At the PBEsol level, scheelite-type barium tungsten oxide [No. 88] (P = 3 GPa) shows a low-frequency dielectric constant of 9.2. When BaWO4 (I41/a) at ambient pressure is measured, the static permittivity is 8.4 (powder, microwave permittivity measurement). At the AM05 level, Cu3Au-type PtNi3 shows a net magnetization of 0.57 μ_B/atom. Measurements on PtNi3 (Pm-3m) find a saturation moment per atom of 0.415 μB (Cu3Au type, 0 K, ordered state). According to r2SCAN+rVV10, ScAgPdIn [I-4m2] (on the lattice of ScIrPdIn) has a DOS within ~0.2 eV of EF of 0.460 states/eV per atom and an average vF of 5.075 10⁵ m/s. According to r²SCAN, Ba2CaZn3O3S3 [R3] (-4.5% biaxial strain in the (0001) plane, other dimensions held) has a lowest optical phonon frequency at Γ (imaginary shown as negative) of 65.11 cm^-1, a mean clamped-ion dielectric constant of 4.708, a directionally averaged long-wavelength refractive index of 2.170 and an optical birefringence (extraordinary minus ordinary) of -0.178. According to r²SCAN, monoclinic Cs4TeSeS4 [No. 8] has a lowest optical phonon frequency at Γ (imaginary shown as negative) of 29.90 cm^-1. According to PBEsol, Sn2GePb5 [R3m] has a volume per atom of 37.2 Å³ per atom. According to HSE06, ZnPt2Si2 [C2/m] has a compression modulus of 161 GPa. At the r²SCAN level, tetragonal AuCu [No. 141] shows a lowest optical phonon frequency at Γ (imaginary shown as negative) of 97.35 cm^-1. According to r²SCAN, orthorhombic Al2In2PAsSb2 [No. 42] has a volume per atom of 28.0 Å³ per atom. At the PBEsol level, tetragonal MgCdSi2P4 [No. 82] shows a ΔEf of -0.31 eV atom⁻¹. At the r²SCAN level, trigonal In2GaP3 [No. 156] (biaxially strained by -2.25% in the (0001) plane) shows a lattice parameter along the a axis of 3.976 Å, a lattice parameter c of 10.12 Å, a volumetric mass density of 4.700 g cm⁻³, an avg. NN distance rNN of 2.432 Å, a minimum first-shell distance around Ga of 2.351 Å and a distance from Ga to its farthest first-shell neighbor of 2.413 Å. At the PET-OMat-S (machine-learned potential) level, TaWIr6 [P-6m2] shows a ΔEf of -0.54 eV atom⁻¹. According to LDA, rhombohedral SiP (silicon monophosphide) [No. 166] (P = 4.5 GPa) (remark: without LO-TO splitting) has an ω_max(Γ) of 573 cm^-1. As measured, SiP (Cmc21) at ambient pressure has a highest zone-centre phonon of 554 cm⁻¹ (polarised Raman). According to HSE06, tetragonal CsK4CuO2Se [No. 123] (-0.75% uniaxial deformation along [001]) has a calculated Eg^dir of 2.610 eV. According to LDA, tetragonal Ti4Al3 [No. 139] (at the lattice parameters of V4Al3) has a DOS within ~0.2 eV of EF of 1.333 states/eV per atom. According to PET-OMAD-S (machine-learned potential), monoclinic Sr2Ca2Pb2P2BiSb [No. 8] has a lowest optical phonon frequency at Γ (imaginary shown as negative) of 29.42 cm^-1. At the HSE06 level, trigonal InAlP2 [No. 156] shows a calculated Eg^dir of 2.464 eV. In experiments on Al0.5In0.5P (alloy, F-43m), the smallest direct gap is 2.69 eV (film, 5 K). At the optB86b-vdW level, orthorhombic SrPbAs [No. 63] shows a DOS within ~0.2 eV of EF of 0.379 states/eV per atom. According to PBEsol, monoclinic CsRbScInO4 [No. 10] has a ΔEf of -2.09 eV atom⁻¹. According to r²SCAN, Sr2ScO3Cl [P4/nmm] (+1.5% uniaxial strain along [110]) has a mean strain normal to the load axis of -0.355 %. At the r²SCAN level, tetragonal AlCdPt2In2 [No. 115] shows a ΔEf of -0.59 eV atom⁻¹. According to PBEsol, SrHgF4 [P4/mmm] (1 + 1 superlattice) has a ΔEf of -2.69 eV atom⁻¹. According to HSE03, rhombohedral BaTiO3 (barium metatitanate) [No. 148] has a calculated bandgap of 4.96 eV. When BaTiO3 (perovskite, P4mm) is measured, the band gap is 3.3 eV (approximate). At the r²SCAN level, hexagonal Zr2Se [No. 194] (biaxially strained by +1% in the (11-20) plane) shows a strain along the (11-20) plane normal of -0.901 %.